Computed values

r2SCAN+U fit to orders, Monte Carlo run on rhombohedral RbAgNi2F6 in R32 finished: Néel temperature by the fit to orders = 162 K
r²SCAN run on CsI3 in Pnma finished: volume = 50.0 Å³/atom; vs measured: volume = 47.45 Å³/atom (diffraction)
r2SCAN+rVV10 run on tetragonal BiCdO2I in I4mm finished: density = 7.83 g/cm³, energy above competing phases = 24 meV/atom, cohesive energy = 3.37 eV/atom
HSE run on orthorhombic MgBeSe2 in Cmmm finished: volume = 22.6 Å³/atom
optB86b-vdW run on orthorhombic SiH2F2 in Fmm2 finished: volume = 13.4 Å³/atom
DD-r2SCANH with spin-orbit coupling run on AuBr in P42/ncm finished: computed band gap = 2.98 eV
r²SCAN run on monoclinic Cu2ZnPdO4 in C2/c finished: computed least direct gap = 0.66 eV
r2SCAN+rVV10 run on tetragonal Tl2Al4Te9 in P4/m finished: volume = 31.7 Å³/atom
r²SCAN run on cubic FeCo2Be in Fm-3m finished: formation energy = -0.15 eV/atom
GGA-PBE run on orthorhombic WRuP in Pnma finished: net magnetic moment = 0.00 μB/atom
GGA-PBE run on CaY2As2 in P4/mbm finished: density = 4.96 g/cm³, cohesive energy = 4.42 eV/atom, states at Fermi level = 0.23 per eV per atom
r²SCAN run on tetragonal Ni7Te4 in P-4m2 finished: volume = 15.7 Å³/atom
r2SCAN+rVV10 run on tetragonal Ta3Ni11Se2 in I4/mmm finished: volume = 13.3 Å³/atom
r²SCAN run on rhombohedral LuCo2Cr3S8 in R-3m finished: net magnetic moment = 0.21 μB/atom
r²SCAN run on tetragonal Ru3Ga2Al in P4/mmm finished: density = 9.70 g/cm³, energy above competing phases = 0 meV/atom, cohesive energy = 5.15 eV/atom, states at Fermi level = 0.83 per eV per atom
r2SCAN+rVV10 run on rhombohedral LiY2CuTe4 in R3m finished: density = 5.60 g/cm³, energy above competing phases = 18 meV/atom, cohesive energy = 4.34 eV/atom
PBE0 run on orthorhombic K2CoO3 in Cmcm finished: band gap by PBE0 = 3.18 eV
HSE run on hexagonal NaHgP in P6_3/mmc finished: formation energy = -0.26 eV/atom
r²SCAN run on cubic RbF2 in Pa-3 finished: density = 3.00 g/cm³, energy above competing phases = 72 meV/atom, cohesive energy = 2.80 eV/atom
r²SCAN run on triclinic K6(CO3)2(O2) in P1 finished: density = 2.40 g/cm³, energy above competing phases = 28 meV/atom, cohesive energy = 4.39 eV/atom
r²SCAN run on tetragonal RaNd2FeO5 in I4/mcm finished: formation energy = -2.91 eV/atom
r²SCAN run on hexagonal Li2NiN in P6/mmm finished: computed band gap = 0.00 eV
r²SCAN run on cubic Li3Ni4Zn5Ga4 in P-43m finished: density = 7.20 g/cm³, energy above competing phases = 44 meV/atom, cohesive energy = 2.91 eV/atom, states at Fermi level = 0.30 per eV per atom
r²SCAN run on LaBiSb4 in P21/m finished: volume = 32.6 Å³/atom
HSE run on tetragonal Pb2CdF6 in I4/mmm finished: computed band gap = 4.72 eV
r2SCAN+rVV10 run on zincblende cobalt monoselenide finished: formation energy = -0.27 eV/atom; vs measured: CoSe (P63/mmc): formation enthalpy = -14.6 kcal/mol (298 K)
r²SCAN run on rhombohedral ScNbS2 in R-3m, treated as non-magnetic finished: formation energy = -1.36 eV/atom
r2SCAN+rVV10 run on tetragonal LaZnPO in P4/nmm finished: shear modulus = 48 GPa, Young's modulus = 120 GPa
r2SCAN+U run on cubic CsMnInF6 in F-43m finished: net magnetic moment = 0.00 μB/atom
r²SCAN run on hexagonal Ti3Pd3GeP2 in P-62m finished: density = 7.48 g/cm³, cohesive energy = 5.00 eV/atom, states at Fermi level = 0.65 per eV per atom
GGA-PBE run on orthorhombic CsBa2I5 in Cmcm, treated as non-magnetic finished: volume = 66.2 Å³/atom
r²SCAN run on Ra2SrMoO6 in Fm-3m finished: volume = 16.3 Å³/atom